crystal  case  theory  DOS near E$_{F}$ (about ±0.2 eV) [states/eV per atom]  mean magnitude of the group velocity on the Fermi surface [10⁵ m/s]  direction-averaged Drude plasma frequency [eV]  ab-plane unscreened plasma frequency [eV]  c-axis Drude plasma frequency [eV]  direction-averaged ρλ [10⁻¹⁶ Ω m²]  expt.
omega-phase titanium  external pressure of 12 GPa  PBE  0.939  2.436  3.580  3.557  3.627  12.18  Ti (P63/mmc) at ambient pressure: plasma energy 2.52 eV (Drude fit by eye to infrared optical constants)